Calculated properties

Compound & Space group & Case & Functional & Remark & Result & experimental value \\
\hline
Li6Be3SiGe2 & Imm2 & - & HSE06 hybrid DFT & - & enthalpy of formation -0.2 eV atom⁻¹ & - \\
ordered Hf$_{0.5}$Zr$_{0.5}$NiGe & Pmn2$_{1}$ & - & HSE06 hybrid DFT & doubtful: it includes the strain energy of another functional's geometry & enthalpy of formation -0.9 eV atom⁻¹ & - \\
MgPd2As & Pnma & (001) surface, 11.2 Å film & r2SCAN meta-GGA & - & average nearest-neighbor distance 2.538 Å; vertical distance between the film's topmost and bottommost nuclei 10.09 Å; separation of the closest pair of atoms 2.422 Å & - \\
Rh3Co4 & Imm2 & - & HSE06 hybrid DFT & - & density of states within about 0.4 eV of the Fermi energy 0.455 states/eV per atom; spin polarization near E$_{F}$ -49.37 %; maximum spin magnetic moment on a single atom 2.257 μ_B & - \\
BaSr$_{4}$Ca & P4/mmm & - & r2SCAN meta-GGA & - & enthalpy of formation 0.0 eV atom⁻¹ & - \\
SrCaMgPAs & Cmc2$_{1}$ & V$_{\mathrm{As}}^{×}$ defect, 60 atoms/cell & r2SCAN meta-GGA & - & calculated largest energy gap near the Fermi level 1.047 eV; calculated E$_{gap}$ (HOMO-LUMO) 0.000 eV & - \\
Mg4SnGeO8 & F-43m & - & rigid-ion Morse (force field) & - & bulk elastic modulus 152 GPa & - \\
SrPt4ZnSb & P-1 & neutral Pt interstitial, 42-atom cell & r2SCAN meta-GGA & - & density of states within about 0.4 eV of the Fermi energy 0.303 states/eV per atom & - \\
CdI2-type vanadium(II) bromide & - & two-dimensional (2D) nanosheet, number of layers: 2 & LAK & not the ground state & maximum spin magnetic moment on a single atom 2.692 μ_B & - \\
Cu2FeGeSe4 & Fmm2 & - & DFT (PBEsol) & - & density of states within about 0.4 eV of the Fermi energy 0.389 states/eV per atom; maximum spin magnetic moment on a single atom 2.967 μ_B & - \\
Nb$_{3}$Ru & - & (010)-oriented film, slab thickness ca. 9 Å, Miller indices {110} in the underlying cubic lattice, Ta substitution at the outermost Nb positions & DFT (PBEsol) & - & E$_{vac}$ − E$_{F}$ 4.7 eV & - \\
Rh$_{2}$NiAl$_{3}$ (110) & P4/mmm & slab thickness = 8.4 Å & r²SCAN+SOC & - & density of states within about 0.2 eV of the Fermi energy 0.403 states/eV per atom & - \\
Mo$_{6}$Ag (010) & Fmmm & slab thickness = 8.8 Å & r²SCAN+D3(BJ)-ATM & - & surface energy per unit area 2.9 J/m² & - \\
Sc$_{2}$Pd$_{3}$Al & P$\bar{3}$m1 & In$_{\mathrm{Al}}$ defect, substituted fraction x = 1/8 & DFT (PBEsol) & - & substitution energy 0.3 eV & - \\
Nb$_{2}$IrPd (110) & P4/mmm & slab thickness = 7.9 Å & rev-vdW-DF2 & - & density of states within about 0.2 eV of the Fermi energy 0.912 states/eV per atom & - \\
Pt$_{5}$SnP & P4/mmm & - & DFT (PBEsol) & - & density of states within about 0.4 eV of the Fermi energy 0.369 states/eV per atom & - \\
NbAu$_{2}$ & P6/mmm & Ni$_{\mathrm{Au}}$ defect, substituted fraction x = 1/18 & HSE06 hybrid DFT & - & density of states within about 0.4 eV of the Fermi energy 0.249 states/eV per atom & - \\
Ba$_{2}$TiMnSe$_{6}$ & P$\bar{3}$m1 & - & SevenNet-0 (machine-learned potential) & not the ground state & lowest optical phonon frequency at Γ (imaginary shown as negative) 21.14 cm-1 & - \\
FeCo$_{2}$Ga & Fm$\bar{3}$m & Hf$_{\mathrm{Ga}}$ defect, 25% Hf doping & optB86b-vdW+SOC & - & density of states within about 0.4 eV of the Fermi energy 0.714 states/eV per atom; net spin magnetization integrated over the cell 19.98 μ_B; maximum spin magnetic moment on a single atom 2.816 μ_B; maximum absolute m$_{orb}$ over all atomic sites 0.064 μ_B & - \\
CuBC$_{4}$N$_{4}$ (copper(I) tetracyanoborate) & P$\bar{4}$3m & Te$_{\mathrm{Cu}}$ defect, substituted fraction x = 1/4 & DFT (PBEsol) & - & substitution energy 3.4 eV & - \\
Mg$_{4}$PdZn$_{2}$ (0001) & R$\bar{3}$m & slab thickness = 21.6 Å & r2SCAN meta-GGA & - & density of states within about 0.2 eV of the Fermi energy 0.332 states/eV per atom & - \\
V$_{3}$C (100) & Pmmn & slab thickness = 10.4 Å & HISS & - & density of states within about 0.2 eV of the Fermi energy 0.503 states/eV per atom & - \\
ordered Mg$_{0.8}$Zn$_{0.2}$Ag (110) & P4/mmm & slab thickness = 4.6 Å & r2SCAN meta-GGA & - & E$_{vac}$ − E$_{F}$ 3.9 eV & - \\
PdAu3Sn6 & P3m1 & - & DFT (PBEsol) & without LO-TO splitting & ω$_{max}$(Γ) 169 cm-1 & - \\
K2CuCoH6 & - & (11-20) film, about 11 Å thick (on the ordered crystal's own axes) & HISS & - & valence band maximum below the vacuum level 4.0 eV & - \\
Pt$_{2}$CuIn$_{4}$ (10$\bar{1}$1) & R$\bar{3}$m & slab thickness = 3.7 Å & HSEsol & - & E$_{vac}$ − E$_{F}$ 4.0 eV & - \\
MnFePtNi$_{3}$ (110) & P4mm & slab thickness = 3.7 Å & DFT (PBEsol) & - & E$_{vac}$ − E$_{F}$ 4.9 eV & - \\
Ag$_{4}$Cu & I4/mmm & - & r²SCAN+SOC & - & density of states within about 0.4 eV of the Fermi energy 0.251 states/eV per atom & - \\
NaGaO$_{2}$ (sodium gallate) & - & (010)-oriented film, approximately 7 Å thick, with K on the outermost Na sites & r2SCAN meta-GGA & - & electron affinity χ 2.1 eV & - \\
Sr$_{4}$IrO$_{6}$ & R$\bar{3}$c & - & r²SCAN+D3(BJ) & - & maximum spin magnetic moment on a single atom 0.514 μ_B & - \\
Ga2AlN3 & Pm & Hg substituting for Al (site 2 of 2), 1 in 8 & HSE06 hybrid DFT & - & calculated largest energy gap near the Fermi level 2.909 eV; calculated E$_{gap}$ (HOMO-LUMO) 0.000 eV & Ga2AlN3 (alloy, P63mc): band gap = 4.09 eV (film, photoluminescence peak) \\
IrN2 & P21/c & C substituting for N (site 2 of 2), 1 in 24 & DFT (PBEsol) & - & substitution energy 1.0 eV & - \\